With GW (G0W0 from PBE), we obtain for CdI2-type hafnium disulfide a calculated band gap of 1.7 eV. Experimentally, it has a band gap of 2.01 eV (CdI2-type layered hexagonal, single crystal, 300 K, optical absorption).